Crystal  Space group  Case  measured  Theory  Remark  Result
tetragonal Al₃NiMn₂  P4/mmm, No. 123  -  -  DFT (PBEsol)  -  net magnetization 0.70 μ_B/atom
CO2-III  Cmce  -  -  DFT-LDA  -  direction-averaged hole mass mh (harmonic mean) 2.280 mₑ
orthorhombic CdPb₃Se₄  Amm2, No. 38  under 2 GPa pressure  -  r2SCAN+rVV10  -  longest Se bond length in the first coordination shell 3.122 angstrom; volume change -4.707 %
zircon-type scandium vanadate  I4₁/amd, No. 141  -  -  HSE06 hybrid DFT  -  strong-absorption onset (α = 10 μm⁻¹) 5.208 eV; power reflection coefficient at 589 nm 12.96 %; refractive index at 589 nm 2.125; imaginary refractive index (589 nm) 0.000; refractive index at 193 nm 2.517; imaginary refractive index (193 nm) 1.090
triclinic C₉H₇N₃  P1̄, No. 2  -  -  r2SCAN+D3(BJ)  -  electron effective mass 1.72 mₑ
monoclinic Mo₂TiHfSi₈  P2, No. 3  -  -  rSCAN  -  electronic density of states near the Fermi level (within about 0.4 eV) 0.323 states/eV per atom
monoclinic RuCuSr₃O₆  C2/c, No. 15  -  -  r2SCAN meta-GGA  -  computed band gap 0.00 eV
rhombohedral ReSrF₆  R3̄, No. 148  -  -  SevenNet-l3i5 (machine-learned potential)  -  frequency of the lowest Γ-point optical mode (negative values denote imaginary frequencies) 40.63 cm^-1
Cs2UBr6  Fm-3m  -  -  HSE06 hybrid DFT  -  highest spin moment of any atom 1.960 μB
stannite SnHgCu₂Te₄  -  -  -  optPBE-vdW  -  volume 31.8 Å^3/atom
triclinic sulphur (S)  P1̄, No. 2  under 1.5 GPa pressure  S (Fddd) at ambient pressure: volume = 25.76 Å³/atom (298 K, diffraction)  rev-vdW-DF2  -  volume 23.4 Å^3/atom
cubic RuAc₂NaSe₆  Fm3̄m, No. 225  -  -  r2SCAN meta-GGA  not the ground state  ΔHf -1.16 eV/atom
orthorhombic Sn₂InAg₄Sb  Pmm2, No. 25  -  -  DFT (PBEsol)  -  computed band gap 0.00 eV
orthorhombic Mn₂CaC₂  Fddd, No. 70  ferromagnetic (010) sheets with alternating magnetization  -  r2SCAN meta-GGA  doubtful: it includes the strain energy of another functional's geometry  E − EFM (FM-initialized reference) 90.77 meV per Mn atom
tetragonal RuVTa₆  I4/mmm, No. 139  -  -  r2SCAN meta-GGA  -  volume 16.9 Å^3/atom
monoclinic AgAu  P2₁/m, No. 11  -  Ag0.5Au0.5 (alloy, Fm-3m): formation enthalpy = -0.95 kcal/mol (solid solution)  optPBE-vdW  -  ΔHf -0.06 eV/atom
Ba4Pt  Pm-3m  -  -  AM05  -  computed band gap 0.00 eV
CdPbCl6  R-3  -  -  optB86b-vdW  -  electron effective mass 0.51 mₑ
triclinic C₄H₄GaI₃N₂  P1̄, No. 2  -3.6% isotropic strain within the (010) plane  -  HSE06+D3(BJ)  -  computed minimum vertical band gap 3.227 eV
orthorhombic yttrium tantalate (YTaO₄)  Cmc2₁, No. 36  -  -  DFT (PBEsol)  -  direction-averaged hole mass mh (harmonic mean) 2.094 mₑ
tetragonal Ag₄Au₄Ge  I4/mmm, No. 139  -  -  DFT (PBEsol)  -  bulk modulus B 135 GPa
B19 IrMo  -  -  -  optB86b-vdW  -  electronic density of states near the Fermi level (within about 0.2 eV) 0.685 states/eV per atom; ⟨vF⟩ 5.424 10⁵ m/s
cubic Ga₄As₃N  Pm3̄m, No. 221  -  -  MS-B86bl  -  ΔHf 0.34 eV/atom
tetragonal Al₈Ga₄AuPtLa₂  I4/mmm, No. 139  -  -  DFT (PBEsol)  without LO-TO splitting  highest phonon wavenumber at q = 0 (without LO–TO splitting) 358 cm^-1